- monoclinic strontium triarsenide (SrAs₃) [#12]: DFT-r2SCAN theoretical density 4.991 g/cc, mean NN distance 2.621 angstrom, length of lattice vector a 11.82 angstrom, cell length b 7.904 angstrom, c-axis lattice parameter 4.843 angstrom, conventional-cell β 113.3 degrees [measured: a = 9.61 Å (quoted crystal data, on the paper's own axes)]
- GaAlSb2 [P3m1]: DFT-PBEsol theoretical density 4.878 g/cc, mean NN distance 2.656 angstrom, length of lattice vector a 4.330 angstrom, c-axis lattice parameter 7.133 angstrom, average nearest-neighbor distance at the 4-coordinate Sb site 2.659 angstrom
- monoclinic strontium magnesium selenide (Sr₅MgSe₆) [#12]: DFT-r2SCAN theoretical density 4.442 g/cc, mean NN distance 2.989 angstrom, length of lattice vector a 7.542 angstrom, cell length b 13.07 angstrom, c-axis lattice parameter 7.535 angstrom, conventional-cell β 109.5 degrees
- triclinic Ca₄Sn₆AlZn intermetallic [#1]: DFT-PBEsol theoretical density 5.206 g/cc, mean NN distance 2.924 angstrom, length of lattice vector a 6.255 angstrom, cell length b 6.330 angstrom, c-axis lattice parameter 8.642 angstrom, average distance between Al and its 4 nearest neighbours 2.804 angstrom
- monoclinic Ba₄Sr₆PdPt intermetallic [#12]: DFT-r2SCAN theoretical density 3.742 g/cc, mean NN distance 3.476 angstrom, length of lattice vector a 7.508 angstrom, cell length b 22.59 angstrom, c-axis lattice parameter 7.508 angstrom, conventional-cell β 106.3 degrees
- trigonal Nb₄CN [#164]: DFT-r2SCAN theoretical density 7.918 g/cc, mean NN distance 2.183 angstrom, length of lattice vector a 3.134 angstrom, c-axis lattice parameter 9.806 angstrom, average nearest-neighbor distance at the 3-coordinate Nb site 2.183 angstrom
- Y3Ag2Ga [P4/mmm]: DFT-r2SCAN theoretical density 6.512 g/cc, mean NN distance 3.115 angstrom, length of lattice vector a 3.594 angstrom, c-axis lattice parameter 10.90 angstrom, average nearest-neighbor distance at the 8-coordinate Ag site 3.139 angstrom
- tetragonal Li₂SnGeS₄ [#121]: DFT-HSE06 theoretical density 3.413 g/cc, mean NN distance 2.371 angstrom, length of lattice vector a 6.491 angstrom, c-axis lattice parameter 7.704 angstrom, average nearest-neighbor distance at the 8-coordinate Sn site 3.106 angstrom
- Mn3HgS2Se2 [R3m]: DFT-r2SCAN (remark: not the ground state) theoretical density 4.884 g/cc, mean NN distance 2.498 angstrom, length of lattice vector a 4.136 angstrom, c-axis lattice parameter 40.43 angstrom, average nearest-neighbor distance at the 4-coordinate Mn site 2.522 angstrom
- hexagonal Mo₄ZnSiC₂ [#187]: DFT-r2SCAN theoretical density 8.007 g/cc, mean NN distance 2.254 angstrom, length of lattice vector a 3.071 angstrom, c-axis lattice parameter 12.73 angstrom, average nearest-neighbor distance at the 12-coordinate Si site 2.823 angstrom
- tetragonal Y₄Au₃Li intermetallic [#123]: DFT-r2SCAN theoretical density 8.330 g/cc, mean NN distance 3.081 angstrom, length of lattice vector a 3.629 angstrom, c-axis lattice parameter 14.43 angstrom, average nearest-neighbor distance at the 8-coordinate Li site 3.241 angstrom
- rhombohedral Ti₂SiN [#166]: DFT-r2SCAN theoretical density 4.574 g/cc, mean NN distance 2.233 angstrom, length of lattice vector a 2.980 angstrom, c-axis lattice parameter 19.52 angstrom, average nearest-neighbor distance at the 12-coordinate Si site 2.846 angstrom
- triclinic InB₄PSb₂As₂ [#1]: DFT-r2SCAN theoretical density 5.607 g/cc, mean NN distance 2.149 angstrom, length of lattice vector a 5.188 angstrom, cell length b 6.293 angstrom, c-axis lattice parameter 6.322 angstrom, average distance between Sb and its 3 nearest neighbours 2.299 angstrom
- rhombohedral Sn₆CSi₃ [#160]: DFT-PBEsol theoretical density 5.443 g/cc, mean NN distance 2.501 angstrom, length of lattice vector a 3.751 angstrom, c-axis lattice parameter 60.71 angstrom, average nearest-neighbor distance at the 4-coordinate C site 2.183 angstrom
- V2NSb [P63/mmc]: DFT-r2SCAN theoretical density 7.324 g/cc, mean NN distance 2.242 angstrom, length of lattice vector a 3.177 angstrom, c-axis lattice parameter 12.33 angstrom, average nearest-neighbor distance at the 6-coordinate Sb site 2.870 angstrom
- K2Li4PSb [Pmm2]: DFT-HSE06 theoretical density 2.186 g/cc, mean NN distance 2.734 angstrom, length of lattice vector a 4.522 angstrom, cell length b 6.799 angstrom, c-axis lattice parameter 6.393 angstrom, average K-site bond length (first coordination sphere) 3.832 angstrom